Experimentally, B6As (R-3m) has a band gap of 3.47 eV. B6As in R-3m was studied in HSEsol, where its calculated largest gap near EF equals 3.392 eV and its calculated HOMO-LUMO gap equals 3.392 eV.
S-site N (N_{S}) (site 2 of 4) in PtS4Sn in No. 156 (N doping level: 25%) was studied in HSEsol (remark: doubtful), where its calculated largest gap near EF equals 0.252 eV, its total spin magnetic moment of the cell equals 0.920 μ_B and its largest local spin magnetic moment μ_spin equals 0.310 μ_B.
In experiments on undoped BBe2CsF2O3 (R32), the optical gap is 8.23 eV (UV absorption edge). A neutral native Cs interstitial (Cs_{i}) in BBe2CsF2O3 in No. 155 (supercell of 36 atoms) was studied in HSE06@PBE, where its calculated largest gap near EF equals 5.022 eV, its calculated HOMO-LUMO gap equals 2.459 eV, its total spin magnetic moment of the cell equals 1 μ_B and its largest local spin magnetic moment μ_spin equals 0.109 μ_B.
Within HSE06, In substituting for Al in AlBN2 in P-4m2 (1 in 8) is found to have a calculated largest gap near EF of 4.402 eV and a calculated HOMO-LUMO gap of 4.402 eV.
Within PBE+D3(BJ), a neutral Mo vacancy defect (Vac_{Mo}) in ordered W0.5Mo0.5S1.5Se0.5 in No. 8 (supercell of 36 atoms) is found to have a calculated largest gap near EF of 0.656 eV and a calculated HOMO-LUMO gap of 0.000 eV.
Within PBEsol, S-site P (P_{S}) (site 2 of 4) in a sheet of S4Se2Sn3 (site fraction 1/12) (remark: doubtful) is found to have a calculated largest gap near EF of 0.574 eV.
Zn-site Li (Li_{Zn}) in ordered Mg0.75Zn0.25O in No. 221 (site fraction 1/4) was studied in r2SCAN, where its calculated largest gap near EF equals 4.134 eV and its calculated HOMO-LUMO gap equals 0.000 eV.
Within PBE, GaAlAsSb in R3m is found to have a calculated largest gap near EF of 0.436 eV and a calculated HOMO-LUMO gap of 0.436 eV.
Within PBE, neutral interstitial O (O_{i}) in H2Mg in No. 74 (supercell of 72 atoms) is found to have a calculated largest gap near EF of 3.193 eV and a calculated HOMO-LUMO gap of 3.193 eV.
Te substituting for Se (site 5 of 7) in Sn4SSe7 in P3m1 (1 in 21) was studied in PBE+D3(BJ), where its calculated largest gap near EF equals 0.336 eV and its calculated HOMO-LUMO gap equals 0.336 eV.
Within r²SCAN+D3(BJ), MgS3Zn2 in No. 156 is found to have a calculated largest gap near EF of 2.961 eV and a calculated HOMO-LUMO gap of 2.961 eV.
K-site Sr (Sr_{K}) in AgKO2 in No. 63 (Sr doping level: 12.5%) was studied in r2SCAN (remark: doubtful: the moment doesn't fit the electron count, so bands are partly filled on this k-mesh), where its calculated largest gap near EF equals 0.904 eV and its calculated HOMO-LUMO gap equals 0.000 eV.
Within PBE, SnSi5C6 in P3m1 is found to have a calculated largest gap near EF of 0.884 eV and a calculated HOMO-LUMO gap of 0.884 eV.
Within r²SCAN+D3(BJ), Sb substituting for Si in SiH in P-3m1 (1 in 18) is found to have a calculated largest gap near EF of 1.683 eV and a calculated HOMO-LUMO gap of 0.000 eV.
Within HSE06, a neutral O vacancy defect (Vac_{O}) (site 2 of 8) in ordered Hf0.25Zr0.25Ti0.5O2 in No. 8 (supercell of 36 atoms) is found to have a calculated largest gap near EF of 3.213 eV and a calculated HOMO-LUMO gap of 1.121 eV.
In the lab, AlP (F-43m) shows a band gap of 2.45 eV (300 K). Within vdW-DF-cx, zinc-blende AlP in F-43m is found to have a calculated largest gap near EF of 1.487 eV and a calculated HOMO-LUMO gap of 1.487 eV.
Experiment gives WSSe (P3m1) an optical gap of 1.9 eV (film, 1 layer, 0 K, photoluminescence). Within PBE+D3(BJ), WSSe in P3m1 is found to have a calculated largest gap near EF of 0.690 eV and a calculated HOMO-LUMO gap of 0.690 eV.
In experiments on In0.25Ga0.75N (alloy, wurtzite, P63mc), the band gap is 2.71 eV (film, spectroscopic ellipsometry). Within PBEsol, Al substituting for Ga in InGa3N4 in P63mc (1 in 12) is found to have a calculated largest gap near EF of 1.231 eV and a calculated HOMO-LUMO gap of 1.231 eV.
Within PBE+D3(BJ), Pb substituting for Ga in In3GaSe2S2 in P3m1 (under -3% of biaxial strain in the (0001) plane, 1 in 4) (remark: doubtful) is found to have a calculated largest gap near EF of 0.788 eV.
Measurements on Ga0.2Al0.8Sb (alloy, F-43m) find a band gap of 1.49 eV (300 K, cast ingot, p-type 8.6e17 to 2.8e18 cm-3, optical). Within r2SCAN, ordered Ga0.2Al0.8Sb in No. 44 is found to have a calculated largest gap near EF of 1.328 eV and a calculated HOMO-LUMO gap of 1.328 eV.
Within PBEsol, a neutral O vacancy defect (Vac_{O}) (next to 4 Li and 1 Ti) in Li8O6Ti in No. 185 (supercell of 30 atoms) is found to have a calculated largest gap near EF of 1.954 eV and a calculated HOMO-LUMO gap of 1.371 eV.
ordered Ba0.75Ca0.25FCl in No. 107 was studied in PBE, where its calculated largest gap near EF equals 5.383 eV and its calculated HOMO-LUMO gap equals 5.383 eV.
Within r²SCAN+D3(BJ)-ATM, Mg2O3Zn in No. 164 is found to have a calculated largest gap near EF of 3.959 eV and a calculated HOMO-LUMO gap of 3.959 eV.
BiF4Na in No. 166 was studied in PBE+D3(BJ), where its calculated largest gap near EF equals 4.487 eV and its calculated HOMO-LUMO gap equals 4.487 eV.
Within rSCAN, neutral antisite Al on the Ga sublattice (Al_{Ga}) (site 6 of 6) in ordered In0.125Ga0.75Al0.125N in No. 8 (supercell of 32 atoms) is found to have a calculated largest gap near EF of 1.752 eV and a calculated HOMO-LUMO gap of 1.752 eV.
S8Sn3Zr in No. 166 was studied in PBEsol, where its calculated largest gap near EF equals 0.557 eV and its calculated HOMO-LUMO gap equals 0.557 eV.
Cd substituting for Ga in GaNO4 in I-4 (1 in 4) was studied in PBE+D3(BJ), where its calculated largest gap near EF equals 3.767 eV and its calculated HOMO-LUMO gap equals 0.090 eV.
A neutral native N interstitial (N_{i}) in ordered Ge0.5Si2.5N4 in No. 6 (supercell of 28 atoms) was studied in HSE06@PBE (remark: doubtful), where its calculated largest gap near EF equals 2.719 eV.
Within HSEsol, O-site P (P_{O}) (site 8 of 8) in ordered Hf0.75Zr0.25O2 in No. 1 (site fraction 1/16) is found to have a calculated largest gap near EF of 1.760 eV, a calculated HOMO-LUMO gap of 1.698 eV, a total spin magnetic moment of the cell of 1 μ_B and a largest local spin magnetic moment μ_spin of 0.385 μ_B.
In experiments on Ga1.5Al0.5O3 (alloy, monoclinic beta, C2/m), the band gap is 5.15 eV (film, XPS energy loss onset). Ga-site Hg (Hg_{Ga}) (site 1 of 3) in ordered Ga1.5Al0.5O3 in No. 146 (site fraction 1/12) was studied in LDA, where its calculated largest gap near EF equals 2.307 eV and its calculated HOMO-LUMO gap equals 0.000 eV.
Within PBE+D3(BJ), Al substituting for Pb in PbCdI4 in R-3m (1 in 4) (remark: doubtful) is found to have a calculated largest gap near EF of 1.328 eV.
In experiments on Al2GaN3 (alloy, P63mc), the band gap is 4.87 eV (film, optical transmittance and reflectance). Within SCAN, Al2GaN3 in No. 8 is found to have a calculated largest gap near EF of 3.875 eV and a calculated HOMO-LUMO gap of 3.875 eV.